First-principles data

NiTh4N4 [I4/mmm], compare: mixture | RPBE | V_0 (RPBE): 17.02 Å3/atom | formation energy computed using the RPBE functional: -1.238 eV/atom
calcite-type aluminum orthoborate [R-3c], compare: mixture | RPBE | V_0 (RPBE): 8.36 Å3/atom | formation energy computed using the RPBE functional: -2.495 eV/atom; vs lab value: volume = 7.91 Å³/atom (diffraction)
HfW4C5 [R3m], compare: mixture | RPBE | V_0 (RPBE): 11.05 Å3/atom | formation energy computed using the RPBE functional: -0.164 eV/atom
Cs2KLi2I5 [Pnma], compare: mixture | RPBE | V_0 (RPBE): 53.03 Å3/atom | formation energy computed using the RPBE functional: -1.403 eV/atom
Sc2Ir5AlB2 [P4/mbm], compare: mixture | RPBE | V_0 (RPBE): 13.69 Å3/atom | formation energy computed using the RPBE functional: -0.899 eV/atom
K2BaTe2 [P-3m1], compare: mixture | RPBE | V_0 (RPBE): 47.03 Å3/atom | formation energy computed using the RPBE functional: -1.297 eV/atom
cubic niobium carbide, compare: mixture | RPBE | V_0 (RPBE): 11.42 Å3/atom | formation energy computed using the RPBE functional: -0.504 eV/atom; vs lab value: volume = 11.16 Å³/atom (diffraction), formation enthalpy = -138 kJ/mol (298 K)